Computed values

- α-silicon nitride, under uniaxial strain of +0.8% in the [0001] direction: PBEsol volume 10.6 Å³ per atom; vs experimental value: unstrained Si3N4 (P31c): volume = 10.49 Å³/atom (diffraction)
- AlFeLa₂O₆ (space group R-3), biaxial ε∥ = +1%, (0001) plane: PBEsol magnetic moment 0.10 μB per atom
- AlGa₃O₆ (space group Cm): PBE+D3(BJ) theoretical smallest direct gap 2.381 eV; vs experimental value: Al0.5Ga1.5O3 (alloy, monoclinic beta, C2/m): band gap = 5.15 eV (film, XPS energy loss onset)
- AgAlLi₂ (space group Fm-3m), at the lattice parameters of Li₂AgSn: PET-MAD-S 1.6 (machine-learned potential) elastic constant C11 22.47 GPa, elastic constant C12 22.47 GPa, elastic constant C44 36.09 GPa